DFT results

When tetragonal Ag₄Cd₄Bi in I4/mmm is calculated with HSE06, the calculated band gap is 0.00 eV.
We ran r2SCAN on PtAgCuAl in Pmmm and found that its calculated band gap is 0.00 eV.
We ran HSE06 on tetragonal Ir₂PtAl₃ in P4/mmm and found that its calculated band gap is 0.00 eV.
In the lab, AgCNS (C2/c) shows a band gap of 3.4 eV (powder, nanostructure, diffuse reflectance). We ran LC-ωPBE on AgCNS in C2/c and found that its calculated band gap is 8.52 eV.
When orthorhombic B₄BiAsSb₂ in Amm2 (+1.6% biaxial strain in the (001) plane) is calculated with B3PW91, the calculated band gap is 1.41 eV.
When monoclinic Ag₃P₁₁ in Cm is calculated with HSE06, the calculated band gap is 1.50 eV.
We ran HSE06 on CsKAu2Cl8 in C2 (+4.5% shear strain between [010] and [001]) and found that its calculated band gap is 3.32 eV.
We ran PBEsol on orthorhombic Cu₂InBSe₄ in Ama2 (remark: doubtful: it relaxed to a cell whose proportions differ from the given one's by over 8%) and found that its calculated band gap is 0.00 eV.
When Ba2IrZnO6 in Fm-3m is calculated with PBEsol+SOC (remark: doubtful), the calculated band gap is 0.00 eV.
When orthorhombic Ba₂GaSe in Cmcm (+4.5% shear strain between [100] and [001]) is calculated with LDA, the calculated band gap is 0.00 eV.
In the lab, unstrained InSe (rhombohedral, R3m) shows a band gap of 1.32 eV (indirect). We ran HSE06+D3 on gamma-InSe (+2% uniaxial strain along [1-100], other dimensions held) and found that its calculated band gap is 1.05 eV.
We ran PBE0 on orthorhombic Sr₂LuInTe₄ in Imma (C2/m order with 46% unlike pairs) and found that its calculated band gap is 1.26 eV.